HSE06 hybrid DFT predicts that the (100) face of Al3B2As5 [Imm2, No. 44] (3.7-Å-thick slab) has an electron affinity of 3.8 eV.
r2SCAN+D3(BJ) gives Si substituting for As (site 2 of 2) in a sheet of As2O3 (1 in 8) (remark: doubtful) an electron affinity of 2.7 eV.
rMS-RPBEl gives the (001) face of PtSbAs [P213, No. 198] (6.2-Å-thick slab) an electron affinity of 4.4 eV.
DFT-LDA gives an ultrathin sheet of MoTe2 [P-6m2, No. 187] (2 layers thick) an electron affinity of 4.0 eV. In experiments on MoTe2 (P63/mmc), the electron affinity is 4.14 eV (film, 5.6 nm, UPS valence edge combined with the Tauc gap).
r2SCAN meta-GGA gives the (001) face of NaP [P212121, No. 19] (15.1-Å-thick slab) an electron affinity of 1.2 eV.
vdW-DF-C09 predicts that the (010) face of PbHfSr2O6 [P21/c, No. 14] (11.8-Å-thick slab) has an electron affinity of 4.1 eV.
r2SCAN+D3(BJ)-ATM gives the (010) surface of Zr2N2O [C2/m] (6.4 Å film) an electron affinity of 2.9 eV.
N12-SX gives a sheet of InSbSe3 [P3m1] (3 layers) (remark: doubtful) an electron affinity of 4.1 eV.